Task: estimate the GGA-PBEsol result for orthorhombic intermetallic V₃W₂ (Fmmm, #69).
Answer: calculated band-gap energy 0.00 eV

Q: What does MS-PBEl give for orthorhombic intermetallic Ta₅Mo (Cmmm, #65)?
A: The calculated band-gap energy is 0.00 eV.

Task: estimate the HSEsol result for stishovite (silica).
Answer: calculated band-gap energy 7.62 eV
Measurements on it find an optical gap of 8.75 eV (single crystal, 290 K, optical absorption threshold).

Q: What does HSE06 hybrid DFT give for fergusonite lanthanum niobate (C2/c, #15)?
A: The calculated band-gap energy is 5.16 eV.
In the lab, LaNbO4 (C2/c) shows an optical gap of 4.35 eV (from a fit that allows for excitons, at an unstated temperature, by diffuse reflectance, on a powder).

Task: estimate the LDA (VWN) result for rhombohedral boron nitride ([11-20] axis strained uniaxially by -1%).
Answer: calculated band-gap energy 3.90 eV
As measured, unstrained BN (3-layer polytype, R3m) has an optical gap of 5.95 eV (8 K, micro-photoluminescence).

Task: estimate the r2SCAN meta-GGA result for monoclinic GeSi₃ (Cc, #9) ([100] axis strained uniaxially by +3%).
Answer: calculated band-gap energy 0.00 eV

Q: What does HSE06 hybrid DFT give for Mg3Zn2 (P-3m1)?
A: The calculated band-gap energy is 0.00 eV.

Q: What does revTPSS give for trigonal TaNbSi₂C₄ (P3m1, #156)?
A: The calculated band-gap energy is 0.00 eV.

Task: estimate the RS-DDH result for rhombohedral Zn₃Al₂S₅Se (R3, #146) (ε_biax = -0.5% in the (0001) plane).
Answer: calculated band-gap energy 3.79 eV

Task: estimate the r2SCAN meta-GGA result for tetragonal barium silver oxide (BaAg₂O₂) (I4₁/amd, #141).
Answer: calculated band-gap energy 2.17 eV

Q: What does r2SCAN meta-GGA give for NaBiHf2O6 (R3) (+1% uniaxial strain along [11-20])?
A: The calculated band-gap energy is 3.72 eV.

Q: What does HSE06 hybrid DFT give for MgPt3O6 (Cmmm)?
A: The calculated band-gap energy is 1.25 eV.

Q: What does SCAN0 give for trigonal Ge₂Sn₄Se₅Te (P3m1, #156)?
A: The calculated band-gap energy is 1.08 eV.

Task: estimate the SCAN+rVV10 result for tetragonal LaTaN₂S (P4mm, #99).
Answer: calculated band-gap energy 1.06 eV

Q: What does HSEsol give for orthorhombic yttrium nickel germanide (YNi₄Ge) (Cmmm, #65)?
A: The calculated band-gap energy is 0.00 eV.

Task: estimate the HSE06 hybrid DFT result for rutile NbO2 (P42/mnm) (at 2.5 GPa).
Answer: calculated band-gap energy 0.00 eV
Measurements on NbO2 (I41/a) at ambient pressure find a band gap of 0.88 eV.